Simulation summary

[PBE] ReW3S6Se2 [P3m1, No. 156]: maximum spin magnetic moment on a single atom = 0.000 μ_B, spin polarization around the Fermi energy = 20.37 %
[PBE] Sr2ScRuO6 [R-3, No. 148]: maximum spin magnetic moment on a single atom = 1.928 μ_B [expt.: Sr2ScRuO6 (P21/c): ordered moment 1.97 μB (for Ru, 3 K, neutron powder diffraction)]
[r2SCAN+rVV10] Tl2VCS [P-6m2, No. 187] (remark: doubtful): maximum spin magnetic moment on a single atom = 1.237 μ_B
[LDA] ilmenite zinc metastannate, substitutional Bi on the Sn site (Bi(Sn)), 1-in-8 replacement: maximum spin magnetic moment on a single atom = 0.190 μ_B